Simulation summary

* CSi7 in Cm, (010) surface, 3.6 Å film: PW91 electron affinity (EA) 4.3 eV
* cubic RbBr (rubidium bromide) in Pm-3m, (110) facet, 16.8 Å thick: PBE+D3(BJ) electron affinity (EA) 1.3 eV
* trigonal Pb3C2Ge in P3m1, (11-20) facet, 4.0 Å thick: DFT (PBE) electron affinity (EA) 4.1 eV
* tetragonal ordered Ga0.5Al0.5N in P-4m2, (100) facet, 14.1 Å thick: DFT-LDA electron affinity (EA) 3.9 eV
* α-germanium selenide, isolated sheet, 2L: HSE06@PBE electron affinity (EA) 3.4 eV; vs measured: GeSe (Pnma): electron affinity = 4.27 eV (ionisation energy less the band gap)
* rhombohedral GaAsP2Se6 in R3, isolated sheet, 4L: rVV10 (remark: doubtful) electron affinity (EA) 4.6 eV
* trigonal ordered CdSe0.5Te0.5 in P3m1, (11-20) facet, 8.9 Å thick: HSE06@PBE electron affinity (EA) 3.9 eV
* rhombohedral bismuth telluride, isolated sheet, 2L: DFT (PBEsol) electron affinity (EA) 4.6 eV; vs measured: Bi2Te3 (R-3m): electron affinity = 5.2 eV
* monoclinic ordered In0.6Al0.4P0.4As0.6 in Cm, (010) facet, 4.1 Å thick: DFT (PBEsol) electron affinity (EA) 3.7 eV
* orthorhombic ordered Ge0.25Si0.75 in Cmcm, (001) facet, H-passivated thin film, t = 5.9 Å: DFT (PBEsol) electron affinity (EA) 3.4 eV
* alpha-quartz silica, (0001) facet, 9.1 Å thick: DFT-LDA electron affinity (EA) 4.9 eV; vs measured: SiO2 (phase not stated): electron affinity = 0.9 eV
* rhombohedral SnSb2Te4 in R-3m, isolated sheet, 2L: rVV10 electron affinity (EA) 4.6 eV
* tetragonal Bi2O2Se (bismuth oxyselenide) in I4/mmm, (101) facet, 11.1 Å thick: r2SCAN+rVV10 electron affinity (EA) 3.0 eV
* tetragonal ordered Sn0.25Si0.25Ge0.5 in I-42d, (110) facet, H-passivated thin film, t = 10.3 Å: PBE+D3 electron affinity (EA) 3.6 eV
* orthorhombic ordered Sn0.5Ge0.5Se in Pmc21, isolated sheet, 2L: rev-vdW-DF2 (remark: doubtful) electron affinity (EA) 4.2 eV
* CsCl (cesium chloride), (001) surface slab, thickness ~14 Å, Rb replacing the outermost Cs atoms: hybrid DFT (HSE06) electron affinity (EA) 1.1 eV